Task: estimate the MACE-MPA-0 (machine-learned potential) result for Ca2Ta2Ni11Pd (I4/mmm).
Answer: volume 13.6 Å³ per atom

Q: What does PBEsol+DMFT give for a neutral vacant nitrogen site (next to 6 Ti) in rhombohedral Cr2Ti3C2N3 (R-3m) (supercell size: 40 atoms)?
A: The largest long-lived d-shell local moment in the paramagnetic state is 2.015 Bohr magnetons and the maximum short-time (τ = 0) d-shell moment is 2.591 Bohr magnetons.

Q: What does GGA-PBEsol give for the (100) surface of Sc5SbTe4 (I4/m) (9.2 Å film)?
A: The calculated electronic band gap is 0.00 eV.

Task: estimate the PET-OMAD-S (machine-learned potential) result for Ga substituting for B in AlB2-type ZrB2 (P6/mmm) (1 in 16).
Answer: energy of substitution 2.60 eV

Q: What does GGA-PBEsol give for copper substituting for zinc in orthorhombic SnZnMnSe4 (Imma) (site fraction 1/4)?
A: The electronic DOS in a window of about ±0.4 eV centered on the Fermi energy is 0.412 states/eV per atom, the spin polarization near the Fermi level is 13.44 %, the net spin magnetic moment per cell is 13.14 Bohr magnetons and the highest spin magnetic moment among all atomic sites is 3.350 Bohr magnetons.

Task: estimate the PET-OMAD-S (machine-learned potential) result for rhombohedral AlV3Zr2 (R-3m).
Answer: elastic constant C44 45.57 GPa and Poisson's ratio (Voigt–Reuss–Hill average) 0.368

Q: What does HSE give for monoclinic Al3Y2Si2 (C2/m)?
A: The calculated electronic band gap is 0.00 eV.

Task: estimate the r²SCAN result for a neutral vacant antimony site (site 2 of 5) in rhombohedral Ga2In5As2Sb5 (R3m) (supercell size: 42 atoms).
Answer: electronic DOS in a window of about ±0.4 eV centered on the Fermi energy 0.205 states/eV per atom

Q: What does HSE give for orthorhombic CN (Pnnm)?
A: The lattice parameter a is 3.913 Å, the lattice constant b is 5.262 Å and the c-axis lattice parameter is 2.357 Å.
In the lab, it shows a = 3.935 Å (single crystal, synchrotron single-crystal XRD, on the paper's own axes).

Q: What does HSE give for tetragonal NiRuSr2Si2 (P-4m2)?
A: The calculated electronic band gap is 0.00 eV.

Q: What does TASK give for CsRbSn4Br10 (I422)?
A: The calculated electronic band gap is 3.41 eV.

Q: What does r2SCAN+D3(BJ) give for a neutral vacant zirconium site (site 1 of 4) in trigonal Ga4Zr8CN3 (P-3m1) (relative to the pure elements, supercell of 48 atoms)?
A: The formation energy E_f is 5.49 eV.

Task: estimate the HISS result for a (010)-oriented orthorhombic Al3Cu2CoZrSc2 surface (Amm2) (d_slab = 22.6 Å).
Answer: electronic DOS in a window of about ±0.2 eV centered on the Fermi energy 0.553 states/eV per atom

Q: What does TPSS give for hexagonal Pd2Si (P-62m)?
A: The electronic DOS in a window of about ±0.4 eV centered on the Fermi energy is 0.217 states/eV per atom.

Task: estimate the HISS+SOC result for a (110)-oriented tetragonal CsBr2 surface (I4/mmm) (d_slab = 6.9 Å).
Answer: calculated minimum direct energy gap 3.644 eV

Task: estimate the HSE result for a neutral vacant antimony site in rhombohedral K2RbSbBr6 (R3) (supercell size: 40 atoms).
Answer: calculated largest energy gap near the Fermi level 2.294 eV, calculated energy gap between occupied and unoccupied states 1.525 eV, net spin magnetic moment per cell 3 Bohr magnetons and highest spin magnetic moment among all atomic sites 0.373 Bohr magnetons

Task: estimate the r2SCAN+rVV10 result for cubic SnNb3.
Answer: electronic DOS in a window of about ±0.4 eV centered on the Fermi energy 1.086 states/eV per atom

Task: estimate the GGA-PBEsol result for V substituting for Mo in MoPt2Si3 (Pmc21) (1 in 4).
Answer: electronic DOS in a window of about ±0.4 eV centered on the Fermi energy 0.209 states/eV per atom

Q: What does r²SCAN give for a neutral vacant yttrium site (site 1 of 2) in rhombohedral Y4LaSe5 (R-3m) (supercell size: 30 atoms)?
A: The mean outward relaxation of the nearest neighbours around the defect is -0.008 Å and the maximum host-atom displacement is 0.049 Å.

Q: What does HSE give for a neutral interstitial hydrogen atom in hexagonal Ba3As2P (P-62m) (supercell size: 36 atoms)?
A: The calculated largest energy gap near the Fermi level is 0.858 eV and the calculated energy gap between occupied and unoccupied states is 0.000 eV.

Task: estimate the GAM result for tetragonal CeSeCl (P4/nmm).
Answer: net magnetic moment μ 0.33 Bohr magnetons per atom

Q: What does N12 give for a nanosheet of rhombohedral SnPbSe2 (R3m) (2L) (remark: doubtful)?
A: The work function φ is 4.97 eV.

Task: estimate the r²SCAN result for Al substituting for Sn (site 1 of 3) in La2Pd3ZnSn4 (C222) (1 in 12).
Answer: electronic DOS in a window of about ±0.4 eV centered on the Fermi energy 0.404 states/eV per atom

Q: What does optPBE-vdW give for a (101)-oriented tetragonal Sn2Nb surface (I4/mcm) (d_slab = 8.6 Å) (remark: doubtful: it includes the strain energy of another functional's geometry)?
A: The surface energy per unit area is 1.05 J m⁻².